Calculated properties

crystal, space group, case, method, remark, result, experiment
cubic Ba2OsGaO6, "Fm-3m, #225", -, r2SCAN+D3(BJ), not the ground state, largest single-site spin moment (m_max) 1.355 μB, -
tetragonal CsMnF4, "P4/n, #85", -, PBE+U, -, largest single-site spin moment (m_max) 3.870 μB, "ordered moment = 4 μB (for Mn, 2.2 K, neutron powder diffraction)"
cubic Sr2CrVO6, "Fm-3m, #225", -, PBE, -, largest single-site spin moment (m_max) 2.318 μB, -
tetragonal BiCrO3, "P4mm, #99", under 6 GPa pressure, PBEsol, -, largest single-site spin moment (m_max) 2.649 μB, "BiCrO3 (monoclinic distorted perovskite, C2/c) at ambient pressure: ordered moment = 2.55 μB (powder, for Cr, neutron diffraction)"
orthorhombic VSe, "Cmcm, #63", +0.75% shear deformation between [010] and [001], PBEsol, -, largest single-site spin moment (m_max) 2.002 μB; energy difference ΔE with respect to the unstrained lattice 0.329 meV per atom; τ_shear 0.849 GPa, -
In2NiF4, I4/mmm, -, PBEsol, not the ground state, largest single-site spin moment (m_max) 1.683 μB, -
orthorhombic LiFePO4, "Pnma, #62", "(100) biaxial strain, ε = +1.6%", HSE03, not the ground state, largest single-site spin moment (m_max) 3.712 μB, "unstrained LiFePO4 (olivine, orthorhombic, Pnma): ordered moment = 4.09 μB (for Fe, quoted from earlier work)"
rhombohedral CdMnTe2, "R3m, #160", -, PBEsol, not the ground state, largest single-site spin moment (m_max) 4.263 μB; energy per atom referenced to the Pmn21 structure -0.18 meV per atom, -
triclinic Bi4MnFe7O18, "P1, #1", -, PBE+U, -, largest single-site spin moment (m_max) 4.290 μB, -
rutile-type NiF2, -, -, r²SCAN, -, largest single-site spin moment (m_max) 1.739 μB, "ordered moment = 2 μB (rutile, for Ni)"
BiCrTiO5, C2/m, -, r²SCAN, -, largest single-site spin moment (m_max) 2.830 μB, -
rutile FeF2, "P4_2/mnm, #136", +1.12% shear deformation between [110] and [001], r2SCAN+rVV10, -, largest single-site spin moment (m_max) 3.408 μB, "unstrained FeF2 (rutile, P42/mnm): ordered moment = 4.05 μB (powder, for Fe, neutron diffraction)"
TiBiSc2O6, R32, -, SCAN, -, largest single-site spin moment (m_max) 0.417 μB, -
monoclinic Rb2TaVO6, "C2/m, #12", -, PBE+U, -, largest single-site spin moment (m_max) 0.000 μB, -
orthorhombic Lu3MnO6, "Cmc2_1, #36", -, PBE+U, -, largest single-site spin moment (m_max) 3.800 μB, -
trigonal Sr5VCr4O14, "P-3m1, #164", -, r²SCAN, -, largest single-site spin moment (m_max) 2.700 μB, -